Calculated properties

We ran r2SCAN on Cu3Au-type Pt3In and found that its volume is 16.2 Å^3/atom. In experiments on Pt3In (Pm-3m), the volume is 15.86 Å³/atom (diffraction).